Calculated properties

According to DFT (r2SCAN), LaLuNb$_2$O$_8$ (Cm) (-1% biaxial strain in the (001) plane) has a cell length a of 14.78 Å, a length of lattice vector b of 3.852 Å, a cell length c of 5.569 Å, a mass density of 6.578 g/cm^3, a mean nearest-neighbour distance of 1.989 Å and a shortest O–neighbor distance in the first coordination shell of 1.819 Å.
At the WC level, NbW (Fd-3m) (-2% uniaxial strain along [001]) shows an electronic density of states near the Fermi level (within about 0.2 eV) of 0.631 states/eV per atom and an average Fermi velocity of 7.488 10⁵ m/s.
According to DFT-PBEsol, HfNb$_3$CN$_3$ (Pm-3m) has a compression modulus of 320 GPa.
According to DFT (r2SCAN), fergusonite LaNbO4 (C2/c) (+0.8% uniaxial strain along [001]) has a cell length a of 7.451 Å, a length of lattice vector b of 11.57 Å, a cell length c of 5.281 Å, a mass density of 5.828 g/cm^3, a mean nearest-neighbour distance of 1.972 Å and a shortest Nb–neighbor distance in the first coordination shell of 1.853 Å. When LaNbO4 (C2/c) is measured, a = 7.358, b = 11.538, c = 5.213 Å (single crystal, single-crystal X-ray diffraction, on the paper's own axes). When unstrained LaNbO4 (monoclinic, C2/c) is measured, the density is 5.906 g/cm³ (powder, X-ray density, XRD unit cell).
At the DFT (r2SCAN) level, Ga$_4$PNAs$_2$ (Pm) shows a mean interatomic distance between nitrogen and its 4 nearest neighbouring atoms of 2.070 Å and a mean interatomic distance between phosphorus and its 4 nearest neighbouring atoms of 2.323 Å.
According to hybrid DFT (HSE06), ScHfIrAg (F-43m) (on the lattice of ScHfIrRh) has a calculated E$_{gap}$ of 0.00 eV.
According to HSE06+D3(BJ), 1T-HfS$_2$ (P-3m1) (+2% uniaxial strain along [1-100]) has a calculated E$_{gap}$ of 1.83 eV. When unstrained HfS2 (P-3m1) is measured, the band gap is 1.9 eV.
At the HISS+SOC level, Li$_2$InBiTe$_4$ (P2/m) shows a calculated smallest direct gap of 0.683 eV.
At the LDA+SOC level, Cs$_2$NaSbSe$_4$ (I-42m) shows an atomic volume of 32.1 Å^3/atom.
According to DFT (r2SCAN), AuCd-type MoPt (+3.6% shear strain between [010] and [001]) has a lowest Γ-point phonon frequency excluding acoustic modes (imaginary reported as negative) of 91.82 cm⁻¹.
According to DFT-PBEsol, PdAlSn (F-43m) has an electronic density of states near the Fermi level (within about 0.4 eV) of 0.324 states/eV per atom, a frequency of the highest optical mode at Γ in the computed cell of 235.6 cm⁻¹ and an excess enthalpy over a mechanical mixture of Fm-3m PdAl$_2$ and Fm-3m PdSn$_2$ of 0.320 meV per atom.
At the DFT-PBEsol level, Ca$_6$AgAuGa$_4$ (I4/mmm) shows an atomic volume of 23.5 Å^3/atom.
At the AM05 level, Ga$_5$Si (P-62m) shows an electronic density of states near the Fermi level (within about 0.2 eV) of 0.412 states/eV per atom.
According to AM05, YZnSbO (P4/nmm) (remark: doubtful: it includes the strain energy of another functional's geometry) has a ΔE$_f$ of -1.66 eV per atom.
At the PET-OMat-S (machine-learned potential) level, NaReCl6 (R-3) shows a lowest Γ-point phonon frequency excluding acoustic modes (imaginary reported as negative) of 34.15 cm⁻¹.
According to DFT-PBEsol, SrGeF6 (Fm-3m) (-2.4% biaxial strain in the (111) plane) has an atomic volume of 18.3 Å^3/atom.
According to GAM, Ga$_4$As$_3$Bi (P-43m) has a ΔE$_f$ of -0.17 eV per atom.
At the DFT (r2SCAN) level, NaSbS$_2$ (C2/c) shows a calculated smallest direct gap of 1.177 eV. Measurements on NaSbS2 (alloy, Fm-3m) find a smallest direct gap of 2.0 eV (film, optical absorption).
At the r2SCAN+rVV10 level, Zr$_2$Sn$_3$S$_{10}$ (P-3m1) (remark: doubtful: it includes the strain energy of another functional's geometry) shows a ΔE$_f$ of -1.09 eV per atom.
According to DFT (LDA), Sr$_3$AsClBr$_2$ (P4/mmm) (remark: without LO-TO splitting) has a highest-frequency Γ mode without LO–TO splitting of 178 cm⁻¹.
According to DFT-PBEsol, Cd$_2$Pb$_2$SeS$_3$ (C2) has a calculated smallest direct gap of 1.289 eV.
At the r2SCAN+SOC level, CaInAlGe$_2$ (P3m1) shows an atomic volume of 23.4 Å^3/atom.
At the PBEsol0+SOC level, CsRbCd2P2 (P4mm) (+0.8% biaxial strain in the (001) plane) shows a calculated smallest direct gap of 1.798 eV, an energy relative to the unstrained structure of 0.803 meV per atom and an avg. in-plane stress (+ = tension) of 0.560 GPa.
At the DFT (r2SCAN) level, rock-salt SrS shows a Voigt-Reuss-Hill Poisson ratio ν$_{VRH}$ of 0.226, a polycrystalline longitudinal sound velocity of 5.257 km/s, a speed of sound (shear waves, polycrystal) of 3.127 km/s and a Debye temperature derived from elastic moduli of 340.9 K.